DFT results

crystal; space group; system; functional; theoretical VBM–CBM gap [eV]; experiment
CuRhO2; C2/m; -; HSEsol; 2.26; CuRhO2 (R-3m): optical gap = 1.9 eV (roughly, at an unstated temperature, by diffuse reflectance, on a powder)
Al2BAs3; I-4m2; -1.5% biaxial strain in the (110) plane, other dimensions held; HSE06; 1.38; -